DFT results

Task: estimate the LDA result for Sc2B (P-3m1) (remark: without LO-TO splitting).
Answer: highest optical phonon frequency at Γ 506 cm-1

Task: estimate the r²SCAN result for CsH2I (Pmmn) (+1.6% biaxial strain in the (001) plane) (remark: without LO-TO splitting).
Answer: highest optical phonon frequency at Γ 4343 cm-1

Q: What does r²SCAN give for AlB6N4P3 (R3m) (+3% biaxial strain in the (0001) plane, other dimensions held) (remark: without LO-TO splitting)?
A: The highest optical phonon frequency at Γ is 1146 cm-1.

Q: What does r²SCAN give for Ti2VSi3 (Amm2) (at 12 GPa) (remark: without LO-TO splitting)?
A: The highest optical phonon frequency at Γ is 457 cm-1.

Task: estimate the PBEsol result for InGaN2 (P3m1) (-2% uniaxial strain along [0001]) (remark: without LO-TO splitting).
Answer: highest optical phonon frequency at Γ 658 cm-1

Task: estimate the PBEsol result for Pd2Ga3 (P-3m1) (remark: without LO-TO splitting).
Answer: highest optical phonon frequency at Γ 222 cm-1

Task: estimate the PBEsol result for CsKWO2F4 (Cm) (+3% biaxial strain in the (001) plane) (remark: without LO-TO splitting).
Answer: highest optical phonon frequency at Γ 869 cm-1

Task: estimate the LDA result for SrNi2Si (R-3m) (remark: without LO-TO splitting).
Answer: highest optical phonon frequency at Γ 404 cm-1

Q: What does r2SCAN+D4 give for oxide argyrodite Li6PO5Br (remark: without LO-TO splitting)?
A: The highest optical phonon frequency at Γ is 1036 cm-1.

Task: estimate the PET-MAD-S 1.6+D3(BJ) (machine-learned potential) result for In7As3Sb4 (R3m) (remark: without LO-TO splitting).
Answer: highest optical phonon frequency at Γ 223 cm-1

Q: What does r²SCAN give for BeZn3S4 (I-42m) (remark: without LO-TO splitting)?
A: The highest optical phonon frequency at Γ is 515 cm-1.

Task: estimate the PET-OMAD-S (machine-learned potential) result for GaAl2BAs4 (P3m1) (on the lattice of GaAl2BP4) (remark: without LO-TO splitting).
Answer: highest optical phonon frequency at Γ 671 cm-1

Q: What does HSE06 give for GaAl3BAs5 (R3m) (remark: without LO-TO splitting)?
A: The highest optical phonon frequency at Γ is 656 cm-1.

Q: What does MACE-MPA-0 (machine-learned potential) give for Ga2SbSe (P4/mmm) (remark: without LO-TO splitting)?
A: The highest optical phonon frequency at Γ is 138 cm-1.

Q: What does r²SCAN give for K2TlVSe4 (I-42m) (remark: without LO-TO splitting)?
A: The highest optical phonon frequency at Γ is 374 cm-1.

Measurements on unstrained ZnS (F-43m) find a highest zone-centre phonon of 276.9 cm⁻¹ (inelastic neutron scattering at room temperature).
Task: estimate the PBEsol result for zinc-blende ZnS (F-43m) (+2.25% shear strain between [110] and [001]) (remark: without LO-TO splitting).
Answer: highest optical phonon frequency at Γ 282 cm-1